| Compound | Space group | Case | Method | Remark | Calculated band gap [eV] | lab value |
|---|---|---|---|---|---|---|
| Ir5Ti | F-43m | - | hybrid DFT (HSE06) | - | 0.0 | - |
| TlCaF3 | Pm-3m | - | DD-PBE0 | - | 7.3 | - |
| SnInZnN3 | Cc | - | r2SCAN+rVV10 | - | 0.3 | - |
| Zn5Cd3Te8 | R3m | P = 6 GPa | DFT (PBEsol) | - | 1.0 | - |
| WMnPb2O6 | C2/m | two-up, one-down spin sequence | DFT (r2SCAN) | - | 0.7 | - |
| BaLaNiSbO6 | Cm | at 8 GPa | PBEsol+DMFT | - | 3.8 | - |
| VInCd2As4 | I-4 | (001) plane strained biaxially by +1.5%, remaining dimensions unchanged | HSE03 | doubtful: the k-points may have missed a band edge, or a crossing of bands | 0.4 | - |
| In2SnGeGa2Se6 | Amm2 | +0.75% biaxial strain in the (001) plane | HSE12s | - | 0.0 | - |
| W2PbSrS8 | I-4 | - | GW (G0W0@r2SCAN) | - | 2.1 | - |
| Cd2SrK2Te4 | C2/m | -1.6% (010) biaxial strain | hybrid DFT (HSE06) | - | 2.0 | - |
| AlPt2SrGe | P4/nmm | cell parameters taken from SrPt2SnGe | hybrid DFT (HSE06) | - | 0.0 | - |
| Bi2KRbCs4 | P-62m | - | DFT (r2SCAN) | - | 0.3 | - |
| Ca3HfZrO7 | I4mm | - | GW (G0W0@HSE06) | - | 5.4 | - |
| Pd4MgSr2Sb3 | P-4m2 | - | vdW-DF-cx | - | 0.0 | - |
| Al2In2P3Sb | R3m | (11-20) plane strained biaxially by -3%, remaining dimensions unchanged | DFT (PBEsol) | - | 0.0 | - |
| Ni5Pt6Si | Cmmm | - | hybrid DFT (HSE06) | - | 0.0 | - |
| C14H10 | P2_1 | P = 3 GPa | HSE06+D3 | - | 3.4 | - |
| Ti9Mn3CN2 | P-3m1 | - | DFT (r2SCAN) | - | 0.0 | - |
| Au4NiY | F-43m | cell parameters taken from YPdAu4 | hybrid DFT (HSE06) | - | 0.0 | - |
| MoMnAs | P42/mmc | - | DFT (PBEsol) | - | 0.0 | - |
| ReV2S6 | Cm | +1.5% [010] uniaxial strain, lateral dimensions fixed | HSEsol+SOC | - | 0.0 | - |
| CoNaRb2H6 | P-3m1 | sheared by +1.2% between the [0001] and [1-100] axes | DD-r2SCANH | - | 6.1 | - |
| diaboleite (H4Pb2CuO4Cl2) | - | - | TASK | - | 1.0 | - |
| anatase (TiO2) | - | -2% (001) biaxial strain | GFN1-xTB (tight binding) | - | 1.8 | unstrained TiO2 (I41/amd): optical gap = 3.2 eV (the edge, not the first allowed direct transition, at room temperature, by optical absorption) |
| HgS | R3m | - | hybrid DFT (HSE06) | - | 0.4 | HgS (red, P3121): band gap = 2.07 eV |
| AlCoFe | I4mm | cell parameters taken from FeCoGa | hybrid DFT (HSE06) | - | 0.0 | - |
| CuPdPtV | F-43m | - | HSE12s | - | 0.0 | - |
| Al2Pd5Y | I4/mmm | P = 5 GPa | LAK | - | 0.0 | - |
| MnPd3Ag4 | Immm | no spin | DFT (r2SCAN) | - | 0.0 | - |
| Ru3Cr | Pm-3m | +1.6% uniaxial strain parallel to [001] | LAK | - | 0.0 | - |
| In2Te3 | I4_1md | - | DFT (PBEsol) | - | 1.2 | In2Te3 (α, F-43m): band gap = 1.1 eV (298 K) |
| open-framework Si (Si24) | - | +0.8% uniaxial strain parallel to [001] | r2SCANh | - | 1.1 | unstrained Si (Si24, Cmcm): band gap = 1.35 eV (quasi-direct) |